DFT results

Compound & Symmetry & System & Theory & Magnetization M [μB per atom] & measured \\
\hline
Cr3NaN & P-4m2 & - & GGA-PBE & 0.00 & - \\
rhombohedral KVS$_{2}$ & R3m, rhombohedral & constrained to the KVSe$_{2}$ lattice & r2SCAN meta-GGA & 0.50 & - \\
trigonal Na$_{8}$Ag$_{6}$Ni$_{2}$O$_{9}$ & P-3, trigonal & - & r2SCAN meta-GGA & 0.16 & - \\
rhombohedral CrNbCN & R3m, rhombohedral & - & GGA-PBEsol & 0.45 & - \\
Li5V6O12 & P-1 & - & r2SCAN meta-GGA & 0.48 & - \\
hexagonal manganese monoantimonide & - & - & RPBE & 1.59 & saturation moment per atom = 1.75 μB (0 K) \\
Mn2Fe2Co10NiPd & I4/mmm & +1% biaxial strain in the (001) plane & GGA-PBEsol & 1.35 & - \\
monoclinic CrBiMoSb$_{3}$ & Pm, monoclinic & -1.2% axial strain in the [100] direction & PW91 & 0.80 & - \\
monoclinic FeCoNi & P2/m, monoclinic & uniaxially strained by +1.6% along [001], zero transverse strain & GGA-PBEsol & 1.67 & unstrained Fe0.3333Co0.3333Ni0.3333 (alloy, Fm-3m): saturation moment per atom = 1.7 μB (5 K, SQUID magnetometry) \\
monoclinic vanadous chloride & C2/m, monoclinic & (001)-plane biaxial strain: +1.5% & optB88-vdW & 0.00 & - \\
NdFeNi4 & P-6m2 & - & GGA-PBEsol & 1.10 & NdFeNi4 (alloy, P6/mmm): saturation moment per atom = 1.217 μB (4.2 K, magnetization) \\
WVSeTe3 & P3m1 & on the lattice of WMoSeTe3 & rev-vdW-DF2 & 0.13 & - \\